Compound	Symmetry	Functional	Atomic volume [A^3/atom]	observed
Ru3CoNi2Si4	P2/m, monoclinic	PBEsol	12.9	-
ZrCaO3	I4/mcm, tetragonal	MACE-MPA-0+D3(BJ) (machine-learned potential)	13.4	ZrCaO3 (Pm-3m): volume 12.99 Å³/atom (diffraction)
Sn6Au2NiPd	P2_1/c, monoclinic	r2SCAN+rVV10	21.5	-
Pb2CsF5	I4/mmm, tetragonal	r²SCAN	19.4	-
AlFeLa2C	P4/mmm, tetragonal	r²SCAN	22.2	-
Bi2PtNi	P-3m1, trigonal	PET-OMat-S (machine-learned potential)	21.7	-
Nb3Sr4LiO12	Im-3m, cubic	HSE06	12.9	-
Mg2Zn4SeS4Te	Cm	r²SCAN	22.5	-